* Ti2FeIr2CuGa2 (P-4m2), biaxially strained by -1% in the (001) plane: BEEF-vdW volume 14.0 Å³/atom
* hafnium nitride Hf4N3 (C2/m), biaxially strained by -2% in the (001) plane: DFT (r2SCAN) volume 12.9 Å³/atom
* delafossite CuAlO2 (R-3m), [0001] axis strained uniaxially by +1%: PET-MAD-S 1.6 (machine-learned potential) volume 10.0 Å³/atom; vs measured: unstrained CuAlO2 (R-3m): volume 10.04 Å³/atom (diffraction)
* lanthanum iridium palladium silicide La2Ir3PdSi4 (P-4m2): hybrid DFT (HSE06) volume 17.6 Å³/atom
* tetragonal CsO2, biaxially strained by -1.2% in the (001) plane: PET-OMat-S (machine-learned potential) volume 24.2 Å³/atom; vs measured: unstrained CsO2 (I4/mmm): volume 24.55 Å³/atom (diffraction)
* intermetallic Ta8Co3NiAl12 (R-3m), under 5 GPa pressure: DFT (r2SCAN) volume 14.2 Å³/atom
* intermetallic Ca3Mg (Cmcm): DFT (r2SCAN) volume 38.3 Å³/atom
* MoW2Se3Te3 (P3m1): DFT (LDA) volume 22.1 Å³/atom
* C18H12Cl4 (P-1): r²SCAN+rVV10 volume 11.6 Å³/atom
* Nb4W2AgCu (R-3m): SevenNet-0 (machine-learned potential) volume 16.9 Å³/atom
* rubidium potassium sodium phosphide RbKNaP (P6_3mc): hybrid DFT (HSE06) volume 32.5 Å³/atom
* Mg4Au3Sn (R-3m): SevenNet-l3i5 (machine-learned potential) volume 19.4 Å³/atom
* intermetallic La2Ni4ZnAl3 (P-4m2): DFT (r2SCAN) volume 17.5 Å³/atom
* SnGeSi (P-3m1): GFN1-xTB (tight binding) volume 25.9 Å³/atom
* Bi2STe2 (Cm): r²SCAN+D3(BJ) volume 31.6 Å³/atom; vs measured: Bi2STe2 (R-3m): volume 32.29 Å³/atom (diffraction)
* LaPdSi2 (Cmcm): DFT-PBEsol volume 19.1 Å³/atom
* B2 RuGa (Pm-3m), +1.5% biaxial strain in the (001) plane: DFT-PBEsol volume 13.6 Å³/atom; vs measured: unstrained RuGa (Pm-3m): volume 13.64 Å³/atom (diffraction)
* TaNb3As2P2 (C2), biaxially strained by +4.5% in the (001) plane: DFT (r2SCAN) volume 17.9 Å³/atom
* calcium lead telluride CaPb2Te3 (Immm), [010] axis strained uniaxially by -1%: PET-OMat-S (machine-learned potential) volume 34.4 Å³/atom
* V2TaC2 (C2/c): hybrid DFT (HSE06) volume 11.0 Å³/atom
* intermetallic Nb2Ru5Co (Pmmm): DFT-PBEsol volume 13.8 Å³/atom
* barium antimonide BaSb (P6_3/mmc): MACE-MPA-0 (machine-learned potential) volume 42.8 Å³/atom
* intermetallic Nb8Fe (Fmmm), under 4 GPa pressure: PET-OMat-S (machine-learned potential) volume 17.1 Å³/atom
* UAsSe (P4/nmm): MACE-MPA-0 (machine-learned potential) volume 21.8 Å³/atom; vs measured: volume 22.11 Å³/atom (diffraction)